DFT results

1. ZrB12 (Fm-3m): SCAN bulk modulus 243 GPa; vs experimental value: bulk modulus = 234 GPa (from elastic constants measured at low temperature)
2. CeRu2Si2 (I4/mmm): PET-OMat, Reuss's bound at 300 K, on a structure that the potential relaxed and DFT didn't bulk modulus 132 GPa
3. CsCl-type CdTm (Pm-3m): revPBE+D3 bulk modulus 67 GPa
4. delafossite PdCoO2 (R-3m): MS2 bulk modulus 231 GPa; vs experimental value: bulk modulus = 224 GPa (3-layer polytype, powder, high-pressure XRD to 10 GPa)
5. RbTi2P3O12 (R-3c): r2SCAN, Reuss's bound, as under hydrostatic pressure bulk modulus 123 GPa; vs experimental value: bulk modulus = 104 GPa (R-3c, single crystal, high-pressure single-crystal XRD)
6. Be (P6_3/mmc): HSE06 hybrid DFT bulk modulus 125 GPa; vs experimental value: bulk modulus = 114 GPa (isotropic)
7. crocoite (CrPbO4): LAK bulk modulus 51 GPa; vs experimental value: bulk modulus = 57 GPa (powder, 295 K, X-ray diffraction in a diamond cell)
8. kosmochlor (CrNaSi2O6): LAK bulk modulus 137 GPa; vs experimental value: bulk modulus = 127.5 GPa (single crystal, single-crystal X-ray P-V data to 9.28 GPa)
9. Ba2YCu3O7 (Pmmm): rVV10 bulk modulus 118 GPa; vs experimental value: bulk modulus = 72.5 GPa (200 K, bulk YBCO with microcracks)
10. K2SO4 (Pnma): optB86b-vdW bulk modulus 35 GPa
11. huntite-type GdFe3B4O12: r2SCAN+D3, Reuss's bound, as under hydrostatic pressure bulk modulus 173 GPa
12. perovskite OsNaO3: optB86b-vdW bulk modulus 160 GPa; vs experimental value: bulk modulus = 152 GPa (orthorhombic perovskite, synchrotron XRD compression to 41 GPa)
13. delta′-Al3Li (Pm-3m): revPBE+D3 bulk modulus 76 GPa
14. rock salt RbBr (Fm-3m): B3LYP bulk modulus 12 GPa; vs experimental value: bulk modulus = 13 GPa (rocksalt, 293 K)
15. cubic RbBH4 (F-43m): MS2 bulk modulus 14 GPa; vs experimental value: RbBH4 (Fm-3m): bulk modulus = 14.5 GPa
16. filled skutterudite Ru4LaP12: r2SCAN0 bulk modulus 191 GPa; vs experimental value: bulk modulus = 172 GPa (filled skutterudite)
17. alpha-Al2O3: r2SCANh bulk modulus 263 GPa; vs experimental value: bulk modulus = 251 GPa (corundum, adiabatic)
18. KTP-type RbTiO5P: HSE06 hybrid DFT bulk modulus 88 GPa
19. MnSiO3 (P2_1/c): B3LYP, Reuss's bound, as under hydrostatic pressure bulk modulus 60 GPa; vs experimental value: bulk modulus = 102 GPa (clinopyroxene P21/c)
20. Si2ON2 (Cmc21): r2SCAN, Reuss's bound at 300 K bulk modulus 141 GPa
21. Li (Im-3m): BEEF-vdW bulk modulus 16 GPa; vs experimental value: bulk modulus = 13.3 GPa (single crystal, from single-crystal elastic constants)
22. Al2Mg3Si3O12 (Ia-3d): PET-OMAD, Reuss's bound at 300 K, on a structure that the potential relaxed and DFT didn't bulk modulus 155 GPa; vs experimental value: bulk modulus = 171 GPa (pyrope, 300 K, synthetic sample, K' refined)
23. rhombohedral perovskite AlPrO3: HSEsol bulk modulus 215 GPa
24. GGG (Ga5Gd3O12): vdW-DF3-opt2 bulk modulus 162 GPa; vs experimental value: bulk modulus = 172 GPa (garnet, single crystal, 298 K, from single-crystal stiffnesses)